First-principles data

HSE run on MgScCu (I4mm) finished: lowest zone-center optical phonon frequency (negative if imaginary) = 173.5 1/cm
GGA-PBEsol run on In4AlP2As3 (R3m) finished: heat of formation = -0.24 eV/atom
PET-OMat-S (machine-learned potential) run on tetragonal NaCdSb (#129) finished: Voigt–Reuss–Hill shear modulus = 8.82 GPa, Hill-averaged Young's modulus = 23.65 GPa, C11 = 47.64 GPa, C12 = 15.01 GPa, C13 = 14.75 GPa, C33 = 39.47 GPa
GGA-PBEsol run on cubic Mn₆InGaC₂ (#225), +2% uniaxial strain along [001], other dimensions held finished: lowest zone-center optical phonon frequency (negative if imaginary) = 103.4 1/cm
HSE run on tetragonal NbRuCo₂ (#123) finished: mean atomic volume = 12.5 Å3/atom
HSE run on PtCuAl2 (P-6m2) finished: bulk modulus K = 136 GPa
r2SCAN50 run on half-Heusler NbIrGe (F-43m) finished: computed bandgap = 3.67 eV
GGA-PBEsol run on orthorhombic Sc₆InN₇ (#71) (remark: without LO-TO splitting) finished: highest Γ-point phonon frequency = 637 1/cm
GGA-PBEsol run on HfSn2 (I4/mcm) finished: average DOS within approximately ±0.4 eV of the Fermi level = 0.630 states/eV per atom
r2SCAN+D3(BJ) run on tetragonal ordered BaSe₀.₇₅Te₀.₂₅ (#139) finished: ε_s = 12.6
GFN1-xTB (tight binding) run on Ga2Al2PAs3 (R3m) (remark: without LO-TO splitting) finished: highest Γ-point phonon frequency = 355 1/cm
PET-OMat-S (machine-learned potential) run on hexagonal CaCuGe (#187) finished: mean atomic volume = 20.1 Å3/atom; vs experiment: CaCuGe (Pna21): volume = 19.46 Å³/atom (diffraction)